Simulation summary

We ran r2SCAN+rVV10 on Ho₆P₅ (C2/m, no. 12) and found that its E_f is -1.7 eV/atom. When Ag₃InF₆ (P2₁/c, no. 14) is calculated with r2SCAN meta-GGA, the E_f is -1.8 eV/atom. We ran r2SCAN meta-GGA on CaAg₂ (Imma, no. 74) and found that its E_f is -0.3 eV/atom. Experimentally, CaAg2 (Imma) has a formation enthalpy of -72.31 kJ/mol (KHg2 type, solution calorimetry). We ran r2SCAN meta-GGA on Na₆Mo₁₀O₃₃ (P1̄, no. 2) and found that its E_f is -2.1 eV/atom. When Ta₂₄VW₇ (Fmmm, no. 69) is calculated with r2SCAN meta-GGA, the E_f is -0.1 eV/atom. When TaW8 (I4/mmm) is calculated with r2SCAN meta-GGA, the E_f is -0.1 eV/atom. We ran r2SCAN meta-GGA on Co₂TaGa (Fm3̄m, no. 225) (spin-restricted) and found that its E_f is -0.2 eV/atom. We ran r2SCAN meta-GGA on In₂Te₂S (Imm2, no. 44) and found that its E_f is -0.5 eV/atom. We ran r2SCAN meta-GGA on Tm₄Zr₃O₁₂ (P1̄, no. 2) and found that its E_f is -3.9 eV/atom. When Sr₁₆Y₈Ta₇SbO₄₈ (I4/m, no. 87) is calculated with r2SCAN meta-GGA, the E_f is -3.4 eV/atom. When Tm3Pd2Hg3 (P-62m) is calculated with r2SCAN meta-GGA, the E_f is -0.8 eV/atom. We ran r2SCAN+rVV10 on hexagonal rubidium magnesium trifluoride (P6₃/mmc, no. 194) and found that its E_f is -3.6 eV/atom.